Simulation summary

Calculations on tin incorporated on the bismuth sublattice (SnBi) in Bi2FeHfO6 [No. 14] (1 in 8) with r2SCAN+rVV10 (remark: doubtful: it includes the strain energy of another functional's geometry) yield a substitutional energy of -0.47 eV.
With MS0, we obtain for Cl6In2MnPb [No. 148] a maximum local spin moment of 4.529 μ_B.
Calculations on chlorine incorporated on the oxygen sublattice (ClO) (site 2 of 3) in MoO5Zr [No. 15] (1 in 20) with SCAN yield a total spin magnetic moment of the cell of 1 μ_B and a maximum local spin moment of 0.742 μ_B.
Calculations on NiCuAl2 [Fm-3m] with r2SCAN+rVV10 yield an average volume per atom of 12.2 Å³ per atom.
Calculations on phosphorus incorporated on the oxygen sublattice (PO) (site 6 of 7) in MoO7SeZn2 [No. 4] (1 in 28) with hybrid DFT (HSE06) yield a calculated largest eigenvalue gap in the neighborhood of the Fermi level of 2.050 eV, a calculated HOMO-LUMO gap of 2.050 eV, a total spin magnetic moment of the cell of 1 μ_B and a maximum local spin moment of 0.450 μ_B.
Calculations on bismuth incorporated on the calcium sublattice (Bi_Ca) in orthorhombic perovskite CaO3V (1 in 8) with HSE12 yield a maximum local spin moment of 1.071 μ_B.
Calculations on FPRuSr(100) [No. 129] (10.0 Å film) with DFT (PBEsol) yield an electron work function of 3.63 eV.
With HISS, we obtain for a (100)-cut slab of CuO6RhSr2 (about 10 Å thick, with C for the outermost O) (remark: doubtful) an electron work function of 5.70 eV.
With TPSS, we obtain for α-CsO4Re(001) [No. 141] (7.3 Å film) an electron affinity (EA) of 2.81 eV.
Calculations on nordenskiöldine (B2CaO6Sn) with DFT-LDA yield an average volume per atom of 10.7 Å³ per atom. In experiments on B2CaO6Sn (R-3), the volume is 10.96 Å³/atom (diffraction).
Calculations on AgCuGa2Se2Te2 [No. 5] with MS-PBEl yield an average volume per atom of 26.3 Å³ per atom.
With DFT-LDA, we obtain for ClSSrTl [No. 160] a calculated largest eigenvalue gap in the neighborhood of the Fermi level of 2.487 eV and a calculated HOMO-LUMO gap of 2.487 eV.